Calculations on AlSb (F-43m) with SevenNet-0+D3(BJ) (machine-learned potential) yield an atomic volume of 29.2 Å³/atom. Experimentally, AlSb (F-43m) has a volume of 28.86 Å³/atom (diffraction).